First-principles data

With GGA-PBEsol, we obtain for the Fe3Co(010) surface (space group Cmmm) (t_film = 5.9 Å) a magnetic moment of 2.40 μB per atom.
With GGA-PBEsol, we obtain for MnBiFe2O6 (space group R3) (remark: not the ground state) a magnetic moment of 1.20 μB per atom.
With PBEsol+U, we obtain for the (100) surface of CrSnO4 (space group Cmmm) (9.8 Å film) a magnetic moment of 0.33 μB per atom.
Calculations on FeCoNi (space group I4mm) with GGA-PBE yield a magnetic moment of 1.69 μB per atom. In the lab, Fe0.3333Co0.3333Ni0.3333 (alloy, Fm-3m) shows a saturation moment per atom of 1.7 μB (5 K, SQUID magnetometry).
Calculations on the (100) surface of FeCoB2 (space group Pmn21) (6.0 Å film) with GGA-PBE yield a magnetic moment of 0.32 μB per atom.
Calculations on the CoNiAl2(110) surface (space group P4/mmm) (t_film = 8.2 Å) with GGA-PBE yield a magnetic moment of 0.06 μB per atom.
Calculations on the BaSrCuO3(100) surface (space group Pmmn) (t_film = 7.4 Å) with HSE06 hybrid DFT (remark: doubtful) yield a magnetic moment of 0.14 μB per atom.
Calculations on the (001) surface of Co2Cu2Al (space group I4/mmm) (14.6 Å film) with GGA-PBEsol yield a magnetic moment of 0.30 μB per atom.
Calculations on the TiCrSe2(11-20) surface (space group P-3m1) (t_film = 3.6 Å) with DFT-LDA yield a magnetic moment of 0.89 μB per atom.
Calculations on a film, in (010) orientation, of CoFe (~10 Å slab cut parallel to {110} of the cubic parent structure, with Mn occupying the outermost Fe sites) with GGA-PBEsol yield a magnetic moment of 2.30 μB per atom.
With optB88-vdW, we obtain for the Co4Pt2Ni(100) surface (space group C2/m) (t_film = 8.5 Å) a magnetic moment of 1.22 μB per atom.
Calculations on the fcc cobalt metal(110) surface (t_film = 3.7 Å) with r²SCAN+rVV10 yield a magnetic moment of 1.94 μB per atom.
With RPBE, we obtain for the (101) surface of L10 NiFe (space group P4/mmm) (12.1 Å film) a magnetic moment of 1.66 μB per atom.
With GGA-PBEsol, we obtain for the MnP-type iron(III) phosphide(100) surface (space group Pnma) (t_film = 10.2 Å) (remark: not the ground state) a magnetic moment of 0.37 μB per atom.
With GGA-PBEsol, we obtain for the (110) surface of MnZn (space group Pm-3m) (8.3 Å film) a magnetic moment of 1.57 μB per atom.
Calculations on the FeCo2Ni(110) surface (space group P4/mmm) (t_film = 6.9 Å) with WC yield a magnetic moment of 1.72 μB per atom.
With GGA-PBE, we obtain for Sr3CdIrO6 (space group R-3c) a magnetic moment of 0.09 μB per atom.
Calculations on a 2D form of CdNi3O4 with GGA-PBE yield a magnetic moment of 0.39 μB per atom.
Calculations on the CsMn2P2(101) surface (space group I4/mmm) (t_film = 7.3 Å) with GGA-PBEsol yield a magnetic moment of 0.97 μB per atom.
Calculations on Fe4Ni (space group C2/m) with GGA-PBEsol yield a magnetic moment of 2.06 μB per atom. In experiments on Fe0.8Ni0.2 (alloy), the saturation moment per atom is 2.22 μB.
Calculations on the CoPd(100) surface (space group Pmmn) (t_film = 9.2 Å) with DFT-LDA yield a magnetic moment of 1.08 μB per atom.
With HSE06 hybrid DFT, we obtain for K2Na4MnCl8 (space group I4/mmm) a magnetic moment of 0.33 μB per atom.
With revPBE, we obtain for a film, in (110) orientation, of nickel monoaluminide (NiAl) (~12 Å thick, outermost Al replaced by Fe) a magnetic moment of 0.60 μB per atom.
With GGA-PBE, we obtain for the CoCu(11-20) surface (space group P-6m2) (t_film = 3.7 Å) a magnetic moment of 0.94 μB per atom.
With GGA-PBEsol, we obtain for the MnCoP(010) surface (space group Pnma) (t_film = 5.1 Å) a magnetic moment of 1.00 μB per atom.
With GGA-PBE, we obtain for the VNbO4(100) surface (space group Imm2) (t_film = 7.9 Å) a magnetic moment of 0.33 μB per atom.
Calculations on the (110) surface of RuFe2Ni (space group P4/mmm) (6.3 Å film) with GGA-PBE yield a magnetic moment of 1.93 μB per atom.
Calculations on the FeCoB(110) surface (space group Fmmm) (t_film = 5.3 Å) with GGA-PBEsol yield a magnetic moment of 1.06 μB per atom.
Calculations on a 2D form of 2H-vanadium(IV) sulfide (1L) with vdW-DF yield a magnetic moment of 0.33 μB per atom.
With GGA-PBE, we obtain for ThCr2Si2-type SrCo2P2 a magnetic moment of 0.14 μB per atom.
Calculations on 4H-BaSrMn2O6 with WC (remark: not the ground state) yield a magnetic moment of 0.60 μB per atom.
Calculations on the (110) surface of BeCoNiGe (space group F-43m) (7.7 Å film) with GGA-PBE yield a magnetic moment of 0.00 μB per atom.